Calculated properties

compound	symmetry	case	theory	remark	result	experiment
cubic BiIn4Sb3	#215	+1.6% uniaxial strain along [001]	vdW-DF2	-	total energy per atom referenced to zero strain 0.667 meV/atom; uniaxial stress (tension positive) 0.375 GPa	-
hexagonal FSY	#187	-	DFT-HSE06	-	calculated Eg 2.80 eV	-
GaTaO4	F-43m	-	DFT-PBEsol	-	calculated min. direct gap 4.893 eV	-
rhombohedral AlAsHgSe	#160	-	SevenNet-0+D3(BJ) (machine-learned potential)	-	formation enthalpy -0.32 eV atom⁻¹	-
CuAu-ordered Ga0.5Al0.5N	-	at 12 GPa	DFT-r2SCAN	-	lowest Γ-point phonon frequency excluding acoustic modes (imaginary reported as negative) 272.5 cm^-1; κl,avg (300 K) 198.8 W/m-K; lattice thermal conductivity perpendicular to the c axis at 300 K 218.2 W/m-K; average lattice thermal conductivity of the isotopically pure crystal at 300 K 220.2 W/m-K	-
triclinic CsSe3Si	#2	-	DFT-r2SCAN	-	formation enthalpy -0.87 eV atom⁻¹	-
LuSb2O4Cl	P4/mmm	-	DFT-HSE06	-	calculated Eg 1.80 eV	-
IrCuZn4	P4/mmm	-	DFT-r2SCAN	-	intrinsic resistivity at 300 K 15.4 μΩ·cm	-
tetragonal Al3Au5	#123	-	MS-B86bl	-	average DOS within approximately ±0.2 eV of the Fermi level 0.254 states/eV per atom	-
orthorhombic Cs3NbO2S2	#44	-	DFT-PBEsol	doubtful	hole eff. mass (directional harmonic avg.) 2.838 m₀	-
tetragonal CrNZr	#129	-	DFT-PBEsol	without LO-TO splitting	top zone-centre optical mode 544 cm^-1	-
rhombohedral B2NbO6Rb	#148	-	DFT-r2SCAN	-	average volume per atom 13.2 Å3/atom	B2NbO6Rb (Pc): volume = 13.71 Å³/atom (diffraction)
monoclinic ordered Mg0.5Zn0.5O	#15	-	DFT-PBEsol	-	average nearest-neighbor distance at the 2-coordinate Zn site 1.826 Å	-
orthorhombic CuNaSe	#63	at 2 GPa	DFT-HSE06	-	calculated min. direct gap 3.105 eV	-
tetragonal C4Ti3V	#139	-	r2SCAN+SOC	-	calculated Eg 0.00 eV	-
monoclinic CdCu2Se3SnTe	#8	-	DFT-HSE06	-	calculated Eg 0.68 eV	-
AgInSe2O8	C2/m	-	MS2	doubtful: it includes the strain energy of another functional's geometry	formation enthalpy -0.86 eV atom⁻¹	-
BaCaBiF	P4/nmm	-	SevenNet-l3i5+D3(BJ) (machine-learned potential)	-	elastic stiffness coefficient c44 2.84 GPa; VRH Poisson's ratio 0.440; polycrystalline longitudinal elastic wave velocity vl 2.511 km s⁻¹; speed of sound (shear waves, polycrystal) 0.823 km s⁻¹; θD^el 88.36 K	-
cubic BaKO6V2	#225	-	GAM	-	average DOS within approximately ±0.2 eV of the Fermi level 0.260 states/eV per atom	-
BaAlSb2O8	P-3m1	-	MACE-MPA-0 (machine-learned potential)	-	formation enthalpy -1.85 eV atom⁻¹	-
tetragonal HgNa2Te2	#139	-	DFT-HSE06	-	average electron effective mass 0.26 m₀	-
monoclinic LiO8	#5	-0.8% biaxial strain in the (001) plane	DFT-PBEsol	-	calculated Eg 0.00 eV	-
hexagonal STi	#187	-	DFT-PBEsol	-	calculated Eg 0.00 eV	-
Cu4Hg2SiGeS8	Pm	+1% uniaxial strain along [100], other dimensions held	CHGNet 0.3.0 (machine-learned potential)	-	lowest Γ-point phonon frequency excluding acoustic modes (imaginary reported as negative) 22.25 cm^-1	-